Simulation summary

* SnGeCSiO8 [Imm2]: HSE06@PBE theoretical band gap 3.85 eV
* ordered Cs0.25K0.25Rb0.5I0.5Br0.5 [I-4m2]: MS2 theoretical band gap 4.46 eV
* titanium disilicide, thin (100)-oriented layer, roughly 7 Å in thickness, outermost Ti sites occupied by Zr: DFT-PBE theoretical band gap 0.00 eV
* Sc2Ge2S5 [P-3m1], two-dimensional crystal, 2L: DFT-HSE06 theoretical band gap 1.42 eV
* rock salt scandium(III) nitride(110) [Fm-3m], t_film = 6.4 Å: DFT-PBEsol theoretical band gap 0.91 eV [measured: bulk ScN (Fm-3m): band gap 0.9 eV]
* GeZrO4(010) [Cmmm], t_film = 6.7 Å: HSE06@PBE theoretical band gap 3.66 eV
* magnesium aluminium hydride [P-3m1], two-dimensional crystal, 3L: DFT-HSE06 theoretical band gap 5.82 eV
* MgZnO2 [P3m1], (11-20) surface, 9.8 Å film: DFT-HSE06 theoretical band gap 3.77 eV [measured: MgZnO2 (alloy, P63mc): band gap 4.5 eV (film)]
* gallium monophosphide: DFT-HSE06 theoretical band gap 2.37 eV [measured: band gap 2.26 eV (approximate)]
* thorium digermanide(100) [Cmmm], t_film = 4.0 Å: DFT-r2SCAN theoretical band gap 0.00 eV
* titanium(IV) oxide-II(001), t_film = 9.8 Å: DFT-HSE06 theoretical band gap 4.03 eV [measured: TiO2 (Pbcn): band gap 3.18 eV (powder, nanostructure, valence-loss EELS and UV-VIS diffuse reflectance)]
* ordered HfSnSe1.5S2.5 [Cm]: DFT (LDA) theoretical band gap 0.00 eV
* beta-Sn [I41/amd]: r2SCAN+SOC theoretical band gap 0.00 eV [measured: band gap 0 eV (a metal, no gap)]
* As4P3I3 [Cm]: r2SCAN+D4 theoretical band gap 0.00 eV
* K2H6SnO6 [R-3]: PBE0@PBE theoretical band gap 6.16 eV
* ordered AlSb0.25As0.75 [P-43m]: GW (G0W0 from PBE) theoretical band gap 1.25 eV
* hafnium palladium silicide HfPdSi [Pnma], (001) surface, t_film = 7.6 Å: DFT-PBE theoretical band gap 0.00 eV
* KLuF4 [R-3m], (11-20) surface, 5.8 Å film: HSE06@PBE theoretical band gap 8.81 eV
* SrBiO2Br(100) [Cmcm], t_film = 11.7 Å: DFT-PBE theoretical band gap 1.53 eV
* Li4NCl [R-3m]: DFT-r2SCAN theoretical band gap 2.23 eV
* monoclinic indium(II) selenide, two-dimensional crystal, 4L: HSE06@PBE theoretical band gap 1.93 eV [measured: InSe (gamma, layered, R3m): optical gap 1.9 eV (few layers, 2 layers, photoluminescence)]
* ordered BaTe0.75S0.25 [Pm-3m]: PBE0@PBE theoretical band gap 2.99 eV
* gallium monoselenide [P-6m2], two-dimensional crystal, 1L: HSE06@PBE theoretical band gap 2.86 eV [measured: GaSe (trilayer, P-6m2): band gap 2.3 eV (few layers, film, 3 layers, scanning tunnelling spectroscopy)]
* rhombohedral germanium(II) selenide [R3m]: DFT (LDA) theoretical band gap 0.41 eV [measured: GeSe (orthorhombic): band gap 1.2 eV (approximate value)]